Simulation summary

Task: estimate the sX-LDA result for CsTiTe2 [C2/c].
Answer: calculated band gap 1.78 eV

Q: What does r2SCAN give for Ge substituting for As in NiAs-type AlAs [P63/mmc] (1 in 36)?
A: The lattice constant a is 3.757 Å, the lattice constant c is 5.921 Å, the mean distance from the doped site to its 6 nearest neighbours is 2.638 Å and the change in volume per atom is 0.132 %.

Task: estimate the HISS result for magnesium-site lead in Eu1 H6 Mg2 [P4/mmm, No. 123] (substitution level 1/8) (remark: doubtful).
Answer: calculated widest gap near the Fermi level 1.844 eV, calculated gap between filled and empty levels 1.844 eV, net spin moment of the cell 28 μB and largest spin moment on one atom 6.846 μB

Task: estimate the HSE06 result for Ba2 Co1 Cu2 O2 S2 [I4/mmm, No. 139].
Answer: largest spin moment on one atom 2.602 μB
As measured, it has an ordered moment of 4.5 μB (for Co, 5 K, powder neutron diffraction).